Computed values

According to r²SCAN+D3(BJ), Hg₃CdRh₂ (space group #65) has an atomic volume of 17.6 Å³ per atom.
According to r2SCAN, Ir₆TiZr (space group #123) has a ρ(300 K) of 13.7 micro-ohm cm.
According to PBEsol, MgBaAsBr (space group #129) ((110) plane strained biaxially by -2%) has an E_strained − E_unstrained of 5.391 meV/atom and an average in-plane normal stress (+ tensile, − compressive) of -1.581 GPa.
At the PET-OMAD-S (machine-learned potential) level, HfCu₄Te₄ (space group #121) (remark: without LO-TO splitting) shows a top zone-centre optical mode of 215 cm⁻¹.
At the PBEsol level, BaCu2GeS3Se (space group P1) (remark: without LO-TO splitting) shows a top zone-centre optical mode of 380 cm⁻¹.
At the OFR2 level, Ga₂V₃TaC₂ (space group #156) shows an E_f of -0.57 eV atom⁻¹.
According to HSE06, Co₅MnP (space group #123) has a net spin moment of 1.73 μB per atom.
According to HSE06, B19 AuTi (space group #51) ((001) plane strained biaxially by +1.5%) has a lowest zone-center optical phonon frequency (negative if imaginary) of 72.14 cm⁻¹.
According to GAM, Al2NP (space group P3m1) (-0.8% biaxial strain in the (11-20) plane) has a lowest zone-center optical phonon frequency (negative if imaginary) of 160.1 cm⁻¹.
Experimentally, Ta2Si (I4/mcm) has a formation enthalpy of -29.3 kcal/mol (298 K). According to HSE06, Ta₂Si (space group #140) has an E_f of -0.67 eV atom⁻¹.
According to LDA, AlGa₂AsSb₂ (space group #119) (uniaxial strain ε = -1% along [110]) has an atomic volume of 20.9 Å³ per atom.
At the LDA level, ZnIr₃W₂ (space group #123) shows a calculated bandgap energy of 0.00 eV.
According to PBEsol, AgCuTi (space group #194) has a density of states within about 0.4 eV of the Fermi energy of 0.739 states/eV per atom, a Voigt–Reuss–Hill shear modulus of 52.67 GPa, an isotropic Young's modulus in the Voigt–Reuss–Hill (VRH) scheme of 140.6 GPa, a max. Γ phonon freq. (computed cell) of 230.7 cm⁻¹, an energy of mixing ΔE_mix (reference states: TiCu₂ and TiAg₂, both in space group P6/mmm) of 24.65 meV/atom and a Hill-averaged Poisson ratio of 0.335.
At the HSEsol level, GaZnLa (space group #194) (remark: without LO-TO splitting) shows a top zone-centre optical mode of 199 cm⁻¹.
According to HSE06, BeHgC₄N₄S₄ (space group #82) has a conduction-band effective mass of 2.35 mₑ.
According to r2SCAN, VTi₃C₂Sb₂ (space group #156) has an E_f of -0.71 eV atom⁻¹.
According to r2SCAN, HgN₂ (space group #12) (remark: doubtful) has a unit-cell edge length b of 5.854 Å and a unit-cell edge length c of 7.589 Å.
According to r2SCAN, K₃F₂Br (space group #71) (uniaxial strain ε = +1.5% along [100]) has a longest Br bond length in the first coordination shell of 3.499 Å and a strain averaged over the two transverse directions of -0.403 %.
At the PBEsol level, ReB₃ (space group #166) shows an E_f of -0.12 eV atom⁻¹.
At the PET-OMat-S (machine-learned potential) level, Cu₇Co (space group #225) (remark: not the ground state) shows a lowest zone-center optical phonon frequency (negative if imaginary) of 118.2 cm⁻¹.
According to HSE06, Au4Pd3 (space group I4/mmm) has an atomic volume of 16.4 Å³ per atom.
According to PBEsol, TiMoCN (space group #10) (remark: without LO-TO splitting) has a top zone-centre optical mode of 685 cm⁻¹.
According to LAK, Ga2Al2N3P (space group P3m1) (+1.6% biaxial strain in the (0001) plane) has a density of states within about 0.2 eV of the Fermi energy of 0.020 states/eV per atom, an E_strained − E_unstrained of 6.561 meV/atom and an average in-plane normal stress (+ tensile, − compressive) of 4.981 GPa.
As measured, unstrained LuPO4 (I41/amd) has an optical gap of 8.6 eV (host exciton creation energy). At the sX-LDA level, zircon-type LuPO4 (space group I41/amd) (+3% uniaxial strain along [001]) shows a calculated bandgap energy of 7.56 eV.
According to HSE06, Sr2NCl (space group P63/mmc) (on the lattice of Ca2NCl) has a calculated direct band gap of 2.657 eV.
As measured, unstrained BaSi2 (P-3m1) has a volume of 25.20 Å³/atom (diffraction). At the HSE06 level, trigonal BaSi2 (space group P-3m1) (-2.4% uniaxial strain along [0001]) shows an atomic volume of 25.0 Å³ per atom.
According to LDA, GaRh₂CaSi (space group #107) has a density of states within about 0.2 eV of the Fermi energy of 0.409 states/eV per atom.
According to TASK, Al₂InN₃ (space group #119) (under biaxial strain of +1% in the (001) plane, other dimensions fixed) has a calculated bandgap energy of 2.69 eV.
At the TASK level, Na3BiSe4 (space group I-42m) shows a mh* (harmonic average over directions) of 1.944 mₑ.
According to PET-OMat-S (machine-learned potential), moganite (SiO₂) (under biaxial strain of +3% in the (100) plane, other dimensions fixed) has an E_strained − E_unstrained of 4.105 meV/atom and an average in-plane normal stress (+ tensile, − compressive) of 1.598 GPa.
At the PBEsol level, Cu₂Sc₂Ba₃O₅S₂ (space group #139) shows an E_f of -2.48 eV atom⁻¹.
According to vdW-DF2, Nb₂TaSi₃C₆ (space group #156) (with the lattice vectors of TaTi₂Si₃C₆) has a density of states within about 0.4 eV of the Fermi energy of 0.308 states/eV per atom.